Computed values

Q: What does r2SCAN+rVV10 give for parkerite-type Bi2Ni3Se2?
A: The atomic volume is 19.1 Å³ per atom.
Experiment gives it a volume of 19.37 Å³/atom (diffraction).

Task: estimate the strained cells' stresses (r2SCAN) result for BaH2 [Pnma].
Answer: longitudinal elastic modulus (AMSET input) 55 GPa

Q: What does DFT-r2SCAN give for CaZrTeO6 [P312]?
A: The maximum directional lattice thermal conductivity at 300 K from the Boltzmann transport equation with r2SCAN is 7.07 W/m-K.

Q: What does DFT-HSE06 give for Ca3O8V2 [C2/m]?
A: The calculated band gap is 5.09 eV.
Experimentally, Ca3O8V2 (R3c) has an optical gap of 3.5 eV (fundamental absorption boundary, optical absorption).

Q: What does DFT-r2SCAN give for the (1 1 1) Ba5Ga6O14 surface [Cmc2_1]?
A: The γ_surf is 0.75 J/m^2.

Q: What does AMSET (on r2SCAN's bands) give for wollastonite-type CaGeO3 (wavelength: 248, thickness: 2000, diameter: 50, bias: 3, gap: HSE06, bands: semilocal)?
A: The electron drift mobility in the photodiode is 51.2 cm²/(V s) and the μp in the photodiode is 1.3 cm²/(V s).

Task: estimate the DFT-r2SCAN result for the (1 1 0) BTaW surface [P4/mbm].
Answer: γ_surf 3.71 J/m^2

Q: What does the Boltzmann equation for a metal (r2SCAN, scaled by Ziman's formula, with PBEsol's spin-orbit correction) give for GaSb3Zr5 [P6_3/mcm]?
A: The ρph(77 K) from Ziman's formula (r2SCAN, with any SOC correction) is 9.31 μΩ-cm.

Q: What does DFT-r2SCAN give for the (1 2 1) CrNbV surface [Imma]?
A: The γ_surf is 2.84 J/m^2.

Task: estimate the r2SCAN+rVV10 result for NdYI3 [C2/m].
Answer: atomic volume 37.9 Å³ per atom

Task: estimate the DFT-r2SCAN result for ordered Mg0.5Hg0.5Se [Pmn2_1].
Answer: κ_lat along the a axis at 300 K from the phonon Boltzmann equation in r2SCAN 1.24 W/m-K, b-axis κl at T = 300 K obtained by solving the BTE with the r²SCAN functional 0.54 W/m-K, phonon thermal conductivity along the c axis at 300 K from r2SCAN Boltzmann transport calculations 0.89 W/m-K, thermal-conductivity-weighted median phonon mean free path at 300 K from r2SCAN BTE calculations 9.3 nm, mean κ_lat at 300 K with no phonon–isotope scattering (r2SCAN phonon BTE) 0.90 W/m-K and 4-phonon to total scattering rate ratio τ_4ph⁻¹/τ_tot⁻¹ for heat-carrying modes at 300 K (r2SCAN) 34.4 %

Task: estimate the DFT-HSE06 result for VSbO5 [C2/c].
Answer: calculated band gap 3.50 eV